With MACE-MPA-0 (machine-learned potential), we obtain for Bi1 In3 Pb1 (P21/m) (remark: doubtful) a bulk modulus K of 34 GPa.
Calculations on Ba1 Ga2 Ge1 Zn1 (C2) with DFT-r2SCAN yield an average volume per atom of 22.2 Å³ per atom.
Calculations on C7H4Cl2O (P21) (at 2 GPa) with r²SCAN+D3(BJ) yield an average volume per atom of 10.9 Å³ per atom. Experiment gives C7H4Cl2O (P21) at ambient pressure a volume of 12.56 Å³/atom (120 K, diffraction).
Calculations on UIr (P21/c) (+3% uniaxial strain along [010]) with CHGNet 0.3.0 (machine-learned potential) yield a strain-induced change in total energy of 1.708 meV/atom and an axial stress under uniaxial loading (tensile positive) of 0.804 GPa.
With DFT-PBEsol, we obtain for Al1 Mn1 (P4/mmm) (-1.5% uniaxial strain along [110]) an average transverse strain of 0.604 %.
With GFN1-xTB (tight binding), we obtain for Cd1 Pb3 Se2 Te2 (R-3m) an average volume per atom of 27.7 Å³ per atom.
With r²SCAN+D3(BJ), we obtain for C14H4S12 (P-1) (-3% biaxial strain in the (001) plane, other dimensions held) a strain-induced change in total energy of 2.805 meV/atom and an average in-plane stress (tensile positive) of -1.256 GPa.
With DFT-PBEsol, we obtain for Fe1 Ga3 Ni4 (P4/mmm) a net spin moment of 0.41 Bohr magnetons per atom.
With SG4, we obtain for Bi2 La1 (Cmmm) (remark: doubtful: it includes the strain energy of another functional's geometry) an energy per atom referenced to the Cmcm structure of 8.34 meV/atom.
Calculations on Zr3CrAl2C2 (P-3m1) (on the lattice of Zr3NbAl2C2) with DFT-PBEsol yield a DOS within ~0.4 eV of EF of 0.579 states/eV per atom, an electron spin polarization in an energy window around EF of 4.20 % and a maximum atom-resolved spin moment of 0.197 μB.
Calculations on B1 Sb1 Se1 (R-3m) (+3% biaxial strain in the (0001) plane) with r²SCAN+rVV10 yield an average volume per atom of 20.0 Å³ per atom.
With HSEsol+SOC, we obtain for Zr3TaC2 (C2/m) (remark: doubtful: it includes the strain energy of another functional's geometry) an energy difference ΔE with respect to the P-3m1 ordered configuration of -15.31 meV/atom.
With DFT-r2SCAN, we obtain for ordered Ga0.375Al0.625N (P1) (P1 order with 58% unlike pairs) a ΔEf of -1.31 eV atom⁻¹.
Calculations on Ag4 Al1 Sc5 (P4/mmm) with DFT-r2SCAN yield a C33 of 113.7 GPa, a C44 of 55.81 GPa, a ν (Hill average) of 0.317, a polycrystalline P-wave velocity of 4.868 km s⁻¹, a speed of sound (shear waves, polycrystal) of 2.520 km s⁻¹ and a θD from the mean sound velocity of 310.4 K.
Calculations on AsH4Br (P4/nmm) with PET-MAD-S 1.6+D3(BJ) (machine-learned potential) yield an average volume per atom of 14.3 Å³ per atom.
With evGW0@r²SCAN, we obtain for Cs1 Mn1 O4 Rb2 (I-4) a computed bandgap energy of 3.09 eV.